Computed values

monoclinic ZrSi5Ge5C (Cm) by PET-OMAD-S (machine-learned potential) → volume 20 Å³/atom
body-centered cubic Na, at 2 GPa by PW91 → volume 31 Å³/atom [measured: Na (Im-3m) at ambient pressure: volume 37.71 Å³/atom (5 K, diffraction)]
Li2TaVO6 (R-3) by MACE-MPA-0+D3(BJ) (machine-learned potential) → volume 10 Å³/atom
tetragonal ordered InAs0.5P0.5 (P-4m2) by GFN1-xTB (tight binding) → volume 27 Å³/atom